| formula | symmetry | functional | volume [Å³ per atom] | experiment |
|---|---|---|---|---|
| triclinic Li3Cr2O5 | P1, triclinic | r2SCAN+U | 8.5 | - |
| rhombohedral InBS3 | R-3c, rhombohedral | DFT-r2SCAN | 19.7 | - |
| tetragonal Li2(BF4)F | P-42m, tetragonal | DFT-PBE | 17.5 | - |
| orthorhombic RbNaZrF6 | Cmcm, orthorhombic | DFT-r2SCAN | 16.9 | - |
| triclinic Fe2V4O13 | P-1, triclinic | r2SCAN+U | 18.6 | Fe2V4O13 (P21/c): volume 14.66 Å³/atom (diffraction) |
| tetragonal LuSF | P4/nmm, tetragonal | r2SCAN+rVV10 | 15.1 | LuSF (R-3m): volume 18.72 Å³/atom (diffraction) |
| monoclinic RbAl(SeO4)2 | C2/m, monoclinic | DFT-r2SCAN | 16.2 | - |
| ZnTe | Pa-3 | DFT-PBE | 27.2 | ZnTe (F-43m): volume 28.22 Å³/atom (diffraction) |